Computed values

crystal; symmetry; expt.; theory; remark; result
I₅LaNa₂; C2/m, no. 12; -; DFT (r2SCAN); -; "theoretical density 3.91 g/cc; E_coh 3.15 eV atom⁻¹"
cubic ClCsO₄; -; ClCsO4 (Pnma): formation enthalpy = -443.1 kJ/mol (298.15 K, evaluated thermochemical table); DFT (r2SCAN); -; E_form -0.74 eV atom⁻¹
Bi₂Ca₃; P3̄m1, no. 164; -; DD-RSH-CAM with spin-orbit coupling; -; computed minimum direct energy gap less the fundamental gap with the dielectric-dependent range-separated hybrid DD-RSH-CAM 0.00 eV
Nb₂O₆Pd; Immm, no. 71; -; DFT (r2SCAN); without LO-TO splitting; ω_max(Γ) 858 cm⁻¹